First-principles data

Calculations on cubic Cs2HgSe (Fm-3m, No. 225) (at the lattice parameters of Cs2HgTe) with PET-OMAD-S+D3(BJ) (machine-learned potential) yield a compression modulus of 11 GPa. Calculations on tetragonal CoFePtNi9 (P4mm, No. 99) with MACE-MPA-0 (machine-learned potential) yield a compression modulus of 217 GPa. With PET-OMAD-S (machine-learned potential), we obtain for orthorhombic TaNb5C6 (Pmm2, No. 25) a compression modulus of 261 GPa. Calculations on Sc3InN4 (Pm-3m) with r2SCAN meta-GGA yield a compression modulus of 206 GPa. With PET-OMat-S (machine-learned potential), we obtain for tetragonal TaCrC2 (P4/mmm, No. 123) a compression modulus of 244 GPa. Calculations on rhombohedral In2GaAl2N5 (R3m, No. 160) with PET-OMat-S (machine-learned potential) yield a compression modulus of 150 GPa. With PET-MAD-S 1.6+D3(BJ) (machine-learned potential), we obtain for trigonal BaCd2CSe (P3m1, No. 156) a compression modulus of 59 GPa. Calculations on rhombohedral ZrNiSi4 (R-3m, No. 166) with MACE-MPA-0 (machine-learned potential) yield a compression modulus of 107 GPa. With SevenNet-0 (machine-learned potential), we obtain for rhombohedral In5P2As3 (R3m, No. 160) a compression modulus of 47 GPa. With GFN1-xTB (tight binding), we obtain for BAs (Fm-3m) a compression modulus of 161 GPa. Experimentally, BAs (zinc blende, F-43m) has a bulk modulus of 148 GPa. With r2SCAN+rVV10, we obtain for cubic boron nitride (Fm-3m, No. 225) a compression modulus of 400 GPa. As measured, BN (c-BN, F-43m) has a bulk modulus of 398.6 GPa. With MACE-MPA-0 (machine-learned potential), we obtain for tetragonal PdCuIr4 (P4/mmm, No. 123) a compression modulus of 200 GPa. With GGA-PBE, we obtain for YSc2N3 (P-3m1) a compression modulus of 182 GPa. Calculations on trigonal TaNb5N6 (P3m1, No. 156) with MACE-MPA-0 (machine-learned potential) yield a compression modulus of 222 GPa. With GFN1-xTB (tight binding), we obtain for cubic Sn7Si (P-43m, No. 215) a compression modulus of 61 GPa. Calculations on rhombohedral CdMnO2 (R-3m, No. 166) with MACE-MPA-0 (machine-learned potential) (remark: not the ground state) yield a compression modulus of 147 GPa. With r2SCAN meta-GGA, we obtain for cubic BaTaO3 (Pm-3m, No. 221) a compression modulus of 196 GPa. Calculations on tetragonal ScAlN2 (P4/mmm, No. 123) with SevenNet-l3i5 (machine-learned potential) yield a compression modulus of 218 GPa. Calculations on monoclinic TaNbC (P2/m, No. 10) with PET-OMat-S (machine-learned potential) yield a compression modulus of 221 GPa. With PET-OMat-S (machine-learned potential), we obtain for tetragonal AuIn (P4/mmm, No. 123) (optimized from a Cmmm geometry) a compression modulus of 64 GPa. With MACE-MPA-0 (machine-learned potential), we obtain for trigonal Nb8Al2C3N3 (P-3m1, No. 164) a compression modulus of 227 GPa. With GGA-PBEsol, we obtain for wurtzite cadmium sulfide (P63mc, No. 186) a compression modulus of 61 GPa. When it is measured, the bulk modulus is 59 GPa (hexagonal, polycrystal, 293 K). With SCAN, we obtain for Ag (Fm-3m) a compression modulus of 112 GPa. In the lab, it shows a bulk modulus of 101 GPa. Calculations on cubic MgZnIn4O8 (F-43m, No. 216) with SevenNet-0+D3(BJ) (machine-learned potential) yield a compression modulus of 138 GPa. Calculations on fcc copper with GGA-PBEsol yield a compression modulus of 166 GPa. Measurements on Cu (Fm-3m) find a bulk modulus of 133 GPa (typical textbook value). With EAM (force field), we obtain for tetragonal TiTaWCo9 (P4mm, No. 99) a compression modulus of 188 GPa. With GGA-PBE, we obtain for trigonal Na3Cl2I (P-3m1, No. 164) a compression modulus of 21 GPa. Calculations on monoclinic InGa3Al2P6 (Cm, No. 8) with PET-MAD-S 1.6 (machine-learned potential) yield a compression modulus of 77 GPa. With r2SCAN meta-GGA, we obtain for full-Heusler TaFe2Al (Fm-3m, No. 225) a compression modulus of 240 GPa. Calculations on tetragonal MnFe3Pd4 (I4/mmm, No. 139) with PET-OMat-S (machine-learned potential) yield a compression modulus of 149 GPa. With DFT-LDA, we obtain for Heusler Co2MnSi (Fm-3m, No. 225) (at the lattice parameters of Co2MnGa) a compression modulus of 225 GPa. With r2SCAN meta-GGA, we obtain for cubic VFeSb (F-43m, No. 216) (at the lattice parameters of NbFeSb) a compression modulus of 72 GPa.